{"compound": "Y3GaO6", "space_group": "R3", "method": "r2SCAN meta-GGA", "ΔH_f [eV/atom]": -3.34}
{"compound": "Cs4SrCaMg2Bi4", "space_group": "Ama2", "method": "TASK", "calculated energy band gap [eV]": 2.48}
{"compound": "LaIrSbO6", "space_group": "P312", "method": "r2SCAN meta-GGA", "ΔH_f [eV/atom]": -2.02}
{"compound": "C6H4ClNO2", "space_group": "P-1", "method": "HSE06+D3", "length of lattice vector a [Å]": 3.822, "lattice parameter b [Å]": 5.703, "c lattice constant [Å]": 14.78, "mass per unit volume [g/cc]": 1.669, "mean NN distance [Å]": 1.195, "minimum first-shell distance around C [Å]": 1.080, "observed": "a = 3.741, b = 5.761, c = 14.737 Å (single crystal, 90 K, single-crystal X-ray diffraction, on the paper's own axes)"}
{"compound": "Bi-I", "system": "+1.5% uniaxial strain along [11-20]", "method": "DFT-LDA", "E_strain [meV per atom]": 1.328, "uniaxial stress (tension positive) [GPa]": 0.838}
{"compound": "LiAg2TaSe4", "space_group": "Ima2", "method": "r2SCAN meta-GGA", "ΔH_f [eV/atom]": -0.51}
{"compound": "AgAu5In4Sb4", "space_group": "P-1", "system": "at 6 GPa", "method": "BEEF-vdW", "cell volume per atom [Å³/atom]": 23.4}
{"compound": "Al5Ga2P6As", "space_group": "R3m", "method": "AM05", "calculated energy band gap [eV]": 1.25}